Formula	Symmetry	Theory	Remark	Result	expt.
TeI4	I41/amd	optB88-vdW	-	theoretical band gap 1.35 eV	-
cubic perovskite potassium niobate	-	AM05	-	bulk modulus 186 GPa	KNbO3 (orthorhombic, Amm2): bulk modulus = 143 GPa (300 K, isothermal, Murnaghan fit to 12 GPa, high-pressure X-ray diffraction)
Hf-Au compound HfAu	P4/nmm, No. 129	rVV10	-	lattice constant a 3.533 Å; lattice constant c 6.415 Å	a = 3.46 Å (TiCu type (B11))
bromargyrite (silver bromide)	-	optB86b-vdW	-	lattice constant a 5.750 Å	a = 5.77 Å (sodium chloride structure, 298 K)
Er211	Pnma, No. 62	r2SCAN+rVV10	-	lattice constant a 12.018 Å; lattice constant b 5.598 Å; lattice constant c 7.035 Å	a = 12.142, b = 5.646, c = 7.107 Å (diffraction, on the paper's own axes)
anatase TiO2	I41/amd	LDA	-	highest phonon at Γ with LO-TO splitting 864 cm⁻¹	-
ZnCr2Se4	Fd-3m	BEEF-vdW	-	volume 21.8 Å³/atom	-
K2Ce(PO4)2	I41/amd	AM05	-	lattice constant a 6.867 Å; lattice constant c 17.827 Å	a = 7.032, c = 16.68 Å (diffraction)
Cs-Ti-Bi compound CsTi₃Bi₅	P6/mmm, No. 191	RPBE	-	volume 34.9 Å³/atom	-
chromium boride (Cr₃B₄)	Immm, No. 71	r²SCAN	in its own antiferromagnetic order	magnetic moment 0.00 μB/atom	-
strontium tin selenide (Sr₂SnSe₅)	P2₁2₁2, No. 18	rVV10	-	formation energy -1.20 eV/atom	-
halite (sodium chloride)	-	HSE06+D3	-	theoretical band gap 6.77 eV	band gap = 9.0 eV (approximate value)